Computed values

[PBEsol] SrMg5 (space group P6/mmm), neutral H interstitial, 72-atom cell: mean density of states in a window of roughly ±0.4 eV centred on E_F = 0.572 states/eV per atom
[r2SCAN] PbCdSTe (space group R3m): V/N = 27.2 Å³/atom
[HSEsol] α-NaSbS₂: calculated band-gap energy = 1.52 eV; vs observed: optical gap = 1.73 eV (at room temperature, by diffuse reflectance, on a powder)
[HISS] orthorhombic Mn₆Co₅Ni(001) surface (space group Immm, #71), 18.0 Å thick: calculated band-gap energy = 0.00 eV